[r²SCAN] palladium: calculated E_g = 0.00 eV; vs experiment: band gap = 0 eV (a metal, no gap)
[LDA] half-Heusler lithium zinc phosphide: calculated E_g = 1.09 eV; vs experiment: band gap = 2.04 eV (optical measurement at room temperature)